{"compound": "Y2Sc3N5", "system": "(100) film, about 10 Å thick ({211} on the underlying cubic axes), with Lu for the outermost Y", "method": "PBEsol", "calculated smallest direct gap [eV]": 0.312}
{"compound": "TaSe2", "system": "sheet", "method": "PW91", "remark": "doubtful", "density of states within about 0.4 eV of the Fermi level [states/eV per atom]": 0.650}
{"compound": "Zr2NbCN2", "space_group": "Imm2", "system": "O substituting for N (site 2 of 2), 1 in 10", "method": "PBEsol", "remark": "doubtful: it relaxed to a cell whose proportions differ from the given one's by over 8%", "density of states within about 0.4 eV of the Fermi level [states/eV per atom]": 0.352}
{"compound": "LuIn3(111) slab", "space_group": "Pm-3m", "system": "film thickness 5.2 Å", "method": "BLYP", "remark": "doubtful", "density of states within about 0.2 eV of the Fermi level [states/eV per atom]": 0.798}
{"compound": "SnGeO4(010) slab", "space_group": "Cmmm", "system": "film thickness 13.3 Å", "method": "HSE06@PBE", "calculated smallest direct gap [eV]": 2.345}
{"compound": "NaLiNb2O6", "space_group": "R3", "method": "SevenNet-0 (machine-learned potential)", "volume [Å³/atom]": 12.0}
{"compound": "RhAsI", "system": "2D slab", "method": "LDA", "remark": "doubtful", "work function [eV]": 4.78}
{"compound": "CdZnSSe", "space_group": "P3m1", "method": "WC", "calculated widest gap near the Fermi level [eV]": 0.602, "calculated gap between filled and empty levels [eV]": 0.602, "measured": "Cd0.5Zn0.5S0.5Se0.5 (wurtzite, P63mc): band gap 2.43 eV (film, 300 K, optical transmission)"}
{"compound": "β-Sn(110) slab", "system": "film thickness 8.4 Å", "method": "LDA (VWN)", "remark": "doubtful: it includes the strain energy of another functional's geometry", "surface energy [J/m2]": 0.75, "measured": "Sn (I41/amd): mean surface energy 0.685 J/m² (solid-vapour, at the melting point)"}
{"compound": "TiW2(010) slab", "space_group": "Cmmm", "system": "film thickness 6.7 Å", "method": "PET-OMAD-S (machine-learned potential)", "surface energy [J/m2]": 2.78}
{"compound": "chalcopyrite AgGaS2", "space_group": "I-42d", "method": "PBE0@PBE", "calculated smallest direct gap [eV]": 2.620, "measured": "band gap 2.75 eV (chalcopyrite)"}
{"compound": "BiSb(010) slab", "space_group": "P2_1/m", "system": "film thickness 11.2 Å", "method": "r2SCAN", "electron affinity [eV]": 4.38}
{"compound": "tetragonal rutile VO2(100) slab", "system": "film thickness 9.2 Å", "method": "PBE+U", "remark": "doubtful: the cells may be in different spin or electronic states, so their differences needn't come from the stated change", "density of states within about 0.2 eV of the Fermi level [states/eV per atom]": 0.254}
{"compound": "CdZn4Se5(100) slab", "space_group": "I-4m2", "system": "film thickness 6.1 Å", "method": "PBE", "calculated smallest direct gap [eV]": 1.977, "measured": "Cd0.2Zn0.8Se (alloy, zincblende, F-43m): band gap 2.37 eV (film, 300 K, spectroscopic ellipsometry)"}
{"compound": "ThNiIn", "space_group": "P31m", "system": "Mg_In defect, site fraction 1/9", "method": "MACE-MPA-0 (machine-learned potential)", "substitution energy [eV]": 0.57}
{"compound": "CsAgCl2(001) slab", "space_group": "Cmcm", "system": "film thickness 8.7 Å", "method": "PBE", "ionization potential [eV]": 5.47}
{"compound": "CuSe", "system": "(110) surface slab, thickness: approx. 8 Å", "method": "r2SCAN", "density of states within about 0.2 eV of the Fermi level [states/eV per atom]": 0.808}
{"compound": "Ga4N3P", "space_group": "P3m1", "system": "Zn_Ga defect (site 2 of 4), site fraction 1/16", "method": "r2SCAN", "density of states within about 0.4 eV of the Fermi level [states/eV per atom]": 0.048}
{"compound": "Ti3Mo3C4Si2", "space_group": "P3m1", "method": "PET-OMAD-S (machine-learned potential)", "bulk modulus [GPa]": 210}
{"compound": "L10 NiPt", "method": "PBE", "formation energy [eV/atom]": -0.10, "measured": "Pt0.5Ni0.5 (alloy, Fm-3m): formation enthalpy -9.264 kJ/mol (298 K, solid solution, from solid Pt and Ni)"}
{"compound": "GaAl5P6", "space_group": "Pm", "method": "HSE06@PBE", "calculated widest gap near the Fermi level [eV]": 2.280, "calculated gap between filled and empty levels [eV]": 2.280}
{"compound": "InGaZnO4", "space_group": "R3m", "system": "neutral O_i defect, 28-atom host supercell", "method": "HSE06@PBE", "calculated widest gap near the Fermi level [eV]": 2.380, "calculated gap between filled and empty levels [eV]": 2.380, "measured": "undoped InGaZnO4 (R-3m): band gap 3.27 eV (powder, optical gap)"}
{"compound": "CoFe(010) slab", "space_group": "Cmmm", "system": "film thickness 4.0 Å", "method": "RPBE", "work function [eV]": 4.47}
{"compound": "B3C6P2N", "space_group": "P1", "method": "PBEsol", "static dielectric constant": 8.2}
{"compound": "KNaAu2(110) slab", "space_group": "P4/mmm", "system": "film thickness 5.3 Å", "method": "RPBE", "ionization potential [eV]": 2.78}
{"compound": "1T-HfSe2", "system": "2D slab, 2L", "method": "LDA (VWN)", "calculated band gap [eV]": 0.29, "measured": "HfSe2 (P-3m1): band gap 1.13 eV (n-type)"}
{"compound": "MoSi7C8", "space_group": "R3m", "system": "Ga_Si defect (site 5 of 7), with 14.3% gallium", "method": "vdW-DF-cx", "remark": "doubtful: the average over energy may be far from the value at the Fermi level itself, and can even change the other way", "density of states within about 0.4 eV of the Fermi level [states/eV per atom]": 0.112}
{"compound": "Sr2Cu3O5", "space_group": "Immm", "method": "MACE-MPA-0 (machine-learned potential)", "volume [Å³/atom]": 12.7}
{"compound": "W2Re2S4Te3Se", "space_group": "Pm", "method": "r2SCAN+rVV10", "density of states within about 0.4 eV of the Fermi level [states/eV per atom]": 0.376, "spin polarisation near the Fermi level [%]": 7.17, "largest spin moment on one atom [μB]": 0.518}
{"compound": "Ag11CuSn4", "space_group": "Pmm2", "system": "Ge_Sn defect (site 1 of 4), with 25% germanium", "method": "PBE", "density of states within about 0.4 eV of the Fermi level [states/eV per atom]": 0.257}
{"compound": "Si3C2Ge", "space_group": "I-4m2", "system": "P_C defect, site fraction 1/10", "method": "PBEsol", "lattice constant c [Å]": 14.81, "mean distance from the doped site to its 4 nearest neighbours [Å]": 2.273, "change in volume per atom [%]": 4.073}
{"compound": "Mo4S4SeTe3", "space_group": "P3m1", "system": "molybdenum-site vanadium (next to 6 S), with 25% vanadium", "method": "PBE+D3(BJ)", "lattice constant a [Å]": 3.290, "lattice constant c [Å]": 25.30, "mean distance from the doped site to its 6 nearest neighbours [Å]": 2.385, "change in volume per atom [%]": -1.031}